Q: What does LDA give for 2H-AgGaO2 (P6_3/mmc)?
A: The volume per atom is 12 Å^3/atom.
Measurements on AgGaO2 (Pna21) find a volume of 13.59 Å³/atom (293 K, diffraction).

Task: estimate the LAK result for KYTe2 (R-3m).
Answer: volume per atom 37 Å^3/atom

Q: What does SevenNet-0 (machine-learned potential) give for Mo3ZrN4 (P-6m2)?
A: The volume per atom is 11 Å^3/atom.

Task: estimate the r2SCAN result for AuCuAl2 (P3m1).
Answer: volume per atom 15 Å^3/atom

Task: estimate the PBEsol result for wurtzite GaN (P63mc) (at 3 GPa).
Answer: volume per atom 11 Å^3/atom
In experiments on GaN (P63mc) at ambient pressure, the volume is 11.52 Å³/atom (diffraction).

Q: What does PBE give for SrSi2 (P6/mmm)?
A: The volume per atom is 23 Å^3/atom.
When SrSi2 (P4332) is measured, the volume is 23.04 Å³/atom (diffraction).

Task: estimate the r2SCAN result for Pb2STe (R-3m).
Answer: volume per atom 31 Å^3/atom

Q: What does EAM (force field) give for B2 NiAl (Pm-3m) (at 2.5 GPa)?
A: The volume per atom is 11 Å^3/atom.
Experiment gives NiAl (Pm-3m) at ambient pressure a volume of 11.96 Å³/atom (diffraction).

Task: estimate the PBE result for ordered Sn0.75Ge0.25O2 (Immm).
Answer: volume per atom 12 Å^3/atom

Q: What does PET-OMAD-S (machine-learned potential) give for δ-TiH2?
A: The volume per atom is 7 Å^3/atom.
Measurements on it find a volume of 7.42 Å³/atom (diffraction).

Q: What does PBEsol give for Li2AgAl (F-43m)?
A: The volume per atom is 15 Å^3/atom.
In experiments on Li2AgAl (F-43m), the volume is 16.00 Å³/atom (diffraction).

Q: What does PBE give for full-Heusler LiPd2Ge (-3% uniaxial strain along [001])?
A: The volume per atom is 14 Å^3/atom.

Task: estimate the PET-OMat-S (machine-learned potential) result for Ti2AlCu (P4mm).
Answer: volume per atom 15 Å^3/atom

Task: estimate the PBEsol result for B2 ScPt (Pm-3m).
Answer: volume per atom 17 Å^3/atom
Experimentally, it has a volume of 17.48 Å³/atom (diffraction).

Task: estimate the PBEsol result for fcc Pd (-2% biaxial strain in the (001) plane).
Answer: volume per atom 14 Å^3/atom
Experiment gives unstrained Pd (Fm-3m) a volume of 14.75 Å³/atom (diffraction).

Task: estimate the LDA result for NaSnN (P6_3mc).
Answer: volume per atom 17 Å^3/atom
As measured, NaSnN (P63mc) has a volume of 17.44 Å³/atom (220 K, diffraction).

Q: What does LDA give for zincblende BeSe (-0.75% uniaxial strain along [111])?
A: The volume per atom is 16 Å^3/atom.

Task: estimate the PET-OMAD-S+D3(BJ) (machine-learned potential) result for half-Heusler LiZnN (+3% biaxial strain in the (111) plane).
Answer: volume per atom 10 Å^3/atom
Measurements on unstrained LiZnN (F-43m) find a volume of 9.67 Å³/atom (diffraction).

Task: estimate the PBEsol result for ordered Mg0.5Zn0.5O (R-3m) (+0.75% biaxial strain in the (11-20) plane).
Answer: volume per atom 10 Å^3/atom

Q: What does r2SCAN give for ZB GaAs (at 8 GPa)?
A: The volume per atom is 21 Å^3/atom.
Experiment gives GaAs (F-43m) at ambient pressure a volume of 22.59 Å³/atom (diffraction).

Task: estimate the PBEsol result for ordered TiTa0.5Nb0.5C2 (P4/mmm).
Answer: volume per atom 10 Å^3/atom

Q: What does PBEsol give for sphalerite-type CdTe (at 4.5 GPa)?
A: The volume per atom is 31 Å^3/atom.
As measured, CdTe (F-43m) at ambient pressure has a volume of 34.01 Å³/atom (diffraction).

Q: What does PBE give for LaAg (Pm-3m)?
A: The volume per atom is 28 Å^3/atom.
As measured, it has a volume of 26.58 Å³/atom (diffraction).

Task: estimate the PBE result for hexagonal NbB2 (at 4 GPa).
Answer: volume per atom 9 Å^3/atom